DFT results

[PBE] B2 HfRu (Pm-3m), (110) surface, 6.9 Å film: work function φ = 4.39 eV
[r2SCAN] wurtzite boron nitride(11-20) surface, 7.6 Å thick film (remark: doubtful: it includes the strain energy of another functional's geometry): surface formation energy = 2.38 J m⁻²
[r2SCAN] ordered Hg0.5Zn0.5Se0.5Te0.5(11-20) surface (P3m1, trigonal), 6.5 Å thick film: mean nearest-neighbour distance = 2.507 Å, geometric slab thickness excluding atomic radii = 4.640 Å, minimum interatomic distance = 2.377 Å
[PBEsol] Fe2Co2PtNi(010) surface (Amm2, orthorhombic), 7.3 Å thick film: density of states N(E) averaged over approximately E_F ± 0.2 eV = 1.042 states/eV per atom, spin polarization near E_F = -65.38 %, largest single-site spin moment (m_max) = 2.938 μ_B
[PBE+D3(BJ)] rock-salt lanthanum antimonide, V_Sb[0] defect, 32-atom supercell, Sb-rich conditions (remark: doubtful: it includes the strain energy of another functional's geometry): formation energy = 3.39 eV
[PET-OMat-S (machine-learned potential)] SbNbSe4 (P2/m) (remark: doubtful: it includes the strain energy of another functional's geometry): heat of formation = -0.46 eV per atom
[rev-vdW-DF2] ordered MoS0.5Te1.5 (P3m1, trigonal), Te_i[0] defect, supercell size: 24 atoms (remark: doubtful): net spin magnetization integrated over the cell = 0.114 μ_B, largest single-site spin moment (m_max) = 0.039 μ_B
[PBEsol] AsP (R3m), (11-20) surface, 9.1 Å film: computed E_gap = 0.15 eV [lab value: bulk AsP (alloy, Cmce): band gap = 0.23 eV (FTIR absorption)]